Computed values

zinc-blende aluminum arsenide, -0.5% axial strain in the [001] direction
functional: DFT-PBEsol
cell volume per atom: 22.9 Å3/atom
observed: unstrained AlAs (F-43m): volume = 22.67 Å³/atom (diffraction)

TaW2N3 [P-62m]
functional: MACE-MPA-0 (machine-learned potential)
K_0: 462 GPa